Q: What does GW (G0W0 from r2SCAN) give for Cs2Cd2SSe2 (space group C2/m) (-2% biaxial strain in the (100) plane)?
A: The calculated lowest direct band-gap energy E_dir is 2.688 eV.

Q: What does HSE06 give for yttrium oxytelluride (space group I4/mmm) (+0.8% uniaxial strain along [100])?
A: The calculated lowest direct band-gap energy E_dir is 2.975 eV, the elastic strain energy is 0.643 meV per atom and the uniaxial stress (tension positive) is 1.438 GPa.

Task: estimate the MS0 result for BaTiNb2O8 (space group P-3m1).
Answer: calculated lowest direct band-gap energy E_dir 3.539 eV

Q: What does GW (G0W0 from r2SCAN) give for calcium stannate (space group Imma)?
A: The calculated lowest direct band-gap energy E_dir is 4.569 eV.

Task: estimate the DD-RSH-CAM result for MgHgO2 (space group C2/c).
Answer: calculated lowest direct band-gap energy E_dir 4.625 eV

Task: estimate the DD-r2SCANH+SOC result for CdZnSi2P4 (space group I-4).
Answer: calculated lowest direct band-gap energy E_dir 2.205 eV

Task: estimate the PBEsol result for SrBi2HfO6 (space group R3) (at 3 GPa).
Answer: calculated lowest direct band-gap energy E_dir 3.083 eV

Task: estimate the HSE06 result for CsRb2KS2 (space group P-4m2) (+2.4% uniaxial strain along [100]).
Answer: calculated lowest direct band-gap energy E_dir 2.901 eV

Q: What does B3PW91 give for SiCl4 (space group C2/c) (at 3 GPa)?
A: The calculated lowest direct band-gap energy E_dir is 7.593 eV.

Q: What does HSE06 give for Rb4Au4Se2TeS (space group Imm2) (at 6 GPa)?
A: The calculated lowest direct band-gap energy E_dir is 3.027 eV.

Q: What does HSE06 give for Cs2LiInF6 (space group P-3m1) (+2.25% shear strain between [11-20] and [0001])?
A: The calculated lowest direct band-gap energy E_dir is 7.718 eV, the elastic strain energy is 0.096 meV per atom and the shear component of the stress tensor is 0.071 GPa.

Q: What does HSE06 give for Ga6AlP5As2 (space group R3m)?
A: The calculated lowest direct band-gap energy E_dir is 2.116 eV and the hole conductivity effective mass (directional harmonic mean) is 0.259 m₀.

Q: What does HISS give for In2Al2PAs3 (space group R3m) (on the lattice of In2Al2PSb3)?
A: The calculated lowest direct band-gap energy E_dir is 0.535 eV.

Task: estimate the optB88-vdW result for SnMg3O4 (space group P-4m2).
Answer: calculated lowest direct band-gap energy E_dir 0.825 eV

Q: What does DD-RSH-CAM+SOC give for Lu4Cu4O4SSe3 (space group P4mm)?
A: The calculated lowest direct band-gap energy E_dir is 2.893 eV.

Q: What does EV93 give for tungsten(VI) oxide (space group P21/c) (+1.2% shear strain between [001] and [010])?
A: The calculated lowest direct band-gap energy E_dir is 2.082 eV.
Experiment gives unstrained WO3 (monoclinic, P21/c) a band gap of 2.8 eV.

Task: estimate the GW (G0W0 from r2SCAN) result for GaAlSeS (space group P3m1) (-2% biaxial strain in the (0001) plane).
Answer: calculated lowest direct band-gap energy E_dir 3.673 eV

Q: What does DSH give for ZrHf2SSe5 (space group P3m1) (at 1.5 GPa)?
A: The calculated lowest direct band-gap energy E_dir is 1.737 eV.

Task: estimate the r2SCAN result for SrPdBi2O6 (space group R3).
Answer: calculated lowest direct band-gap energy E_dir 1.355 eV

Task: estimate the HSE06 result for In4GaN5 (space group Imm2).
Answer: calculated lowest direct band-gap energy E_dir 0.806 eV
In the lab, Ga0.2In0.8N (alloy, P63mc) shows a band gap of 0.98 eV (film, 10 K, photoluminescence).

Task: estimate the WC result for Cs2SrCdCl6 (space group Fm-3m) (+0.8% biaxial strain in the (110) plane).
Answer: calculated lowest direct band-gap energy E_dir 3.970 eV

Q: What does HSE06 give for Fr2KInH2F4 (space group I4/mmm)?
A: The calculated lowest direct band-gap energy E_dir is 6.443 eV, the Voigt–Reuss–Hill shear modulus is 14.00 GPa, the Young's modulus (Voigt–Reuss–Hill average) is 35.79 GPa, the C11 is 53.67 GPa, the C12 is 22.59 GPa and the C13 is 14.07 GPa.

Task: estimate the HSE06 result for Cd5S3Se2 (space group I-4m2).
Answer: calculated lowest direct band-gap energy E_dir 1.754 eV

Task: estimate the DD-r2SCANH result for CdZnSeTe (space group I212121).
Answer: calculated lowest direct band-gap energy E_dir 1.849 eV